First-principles data

## hexagonal In2PCl in P-6m2
rev-vdW-DF2 results
formation energy: -0.27 eV/atom

## trigonal NbVN2 in P3m1
PBE results
formation energy: -0.77 eV/atom

## A15 IrNb3
PBE results
remark: doubtful: it includes the strain energy of another functional's geometry
formation energy: -0.42 eV/atom

## Ga3Se2S in Cm
LDA results
remark: doubtful: it includes the strain energy of another functional's geometry
formation energy: -0.60 eV/atom

## rhombohedral HfNiO3 in R3c
PBE results
remark: doubtful: it includes the strain energy of another functional's geometry
formation energy: -2.27 eV/atom

## FeB-type YPt in Pnma
MACE-MPA-0 (machine-learned potential) results
formation energy: -1.26 eV/atom
measured: formation enthalpy -208 kJ/mol, or -1.078 eV/atom (powder, direct synthesis calorimetry at 1473 K)

## tetragonal WZrTe8 in P422
r2SCAN results
remark: doubtful: it includes the strain energy of another functional's geometry
formation energy: -0.29 eV/atom

## hexagonal Ag3Ca3AsP2 in P-62c
r2SCAN results
formation energy: -0.88 eV/atom

## trigonal GaIn3Sb2As2 in P3m1
PBEsol results
formation energy: -0.09 eV/atom

## HfMoCSi in R3m
PBEsol results
formation energy: -0.44 eV/atom

## ScGaN2 in R-3m
RPBE results
remark: doubtful: it includes the strain energy of another functional's geometry
formation energy: -0.75 eV/atom

## orthorhombic CrTaN2 in Pmm2
PBE results
formation energy: -0.72 eV/atom

## orthorhombic Bi8AuSb in C222
SevenNet-l3i5 (machine-learned potential) results
formation energy: 0.06 eV/atom

## tetragonal Ti2BiKSe6 in P4/mmm
PBE results
formation energy: -0.71 eV/atom

## TiPtSe4 in P2/m
PBE results
remark: doubtful: it includes the strain energy of another functional's geometry
formation energy: -0.66 eV/atom

## trigonal Zr3S5Se in P3m1
PBE+D3(BJ) results
formation energy: -1.61 eV/atom

## Y2Sc4GaN7 in I4mm
PET-OMAD-S+D3(BJ) (machine-learned potential) results
formation energy: -1.80 eV/atom

## In2Sb2AlP5 in Cm
PBE results
remark: doubtful: it includes the strain energy of another functional's geometry
formation energy: 0.03 eV/atom

## orthorhombic AuCuTe in Cmcm
PBEsol results
formation energy: 0.15 eV/atom

## trigonal Al4PAs2Sb in P3m1
LDA results
formation energy: -0.41 eV/atom

## rutile tin dioxide in P42/mnm
r2SCAN+rVV10 results
remark: doubtful: it includes the strain energy of another functional's geometry
formation energy: -2.04 eV/atom
measured: formation enthalpy -581 kJ/mol, or -2.01 eV/atom (tetragonal, 293 K)

## orthorhombic PbSiGe2 in Pmm2
rSCAN results
remark: doubtful: it includes the strain energy of another functional's geometry
formation energy: 0.22 eV/atom

## Bi2TiCoO6 in Fm-3m
r2SCAN results
remark: doubtful: it includes the strain energy of another functional's geometry
formation energy: -1.64 eV/atom

## Al6N5P in Cm
revTPSS results
remark: doubtful: it includes the strain energy of another functional's geometry
formation energy: -1.14 eV/atom

## tetragonal TiPbSr2O6 in P4/mmm
PBEsol results
formation energy: -2.46 eV/atom

## tetragonal PbCd7 in P4/mmm
PET-OMat-S (machine-learned potential) results
formation energy: 0.02 eV/atom

## monoclinic ordered Zr0.5Ti0.5N in C2/m
revTPSS results
remark: doubtful: it includes the strain energy of another functional's geometry
formation energy: -1.79 eV/atom

## monoclinic ordered Zr0.5Hf0.5O2 in P21
LDA results
formation energy: -3.96 eV/atom

## orthorhombic ReMoW2Se8 in Pmm2
LAK results
remark: doubtful: it includes the strain energy of another functional's geometry
formation energy: -0.42 eV/atom

## trigonal Al2BiScO6 in P-3m1
PBE results
remark: doubtful: it includes the strain energy of another functional's geometry
formation energy: -2.53 eV/atom

## orthorhombic Zr2CaBaO6 in Pmm2
PBEsol results
formation energy: -3.33 eV/atom

## hexagonal TlNi3Te3 in P63/m
WC results
remark: doubtful: it includes the strain energy of another functional's geometry
formation energy: -0.18 eV/atom